C6H4N4S (Pbcn): theory against experiment

Volume
- calculated, r2SCAN+rVV10: 10.91 Å³/atom
- experiment: 11.43 Å³/atom (123 K, diffraction)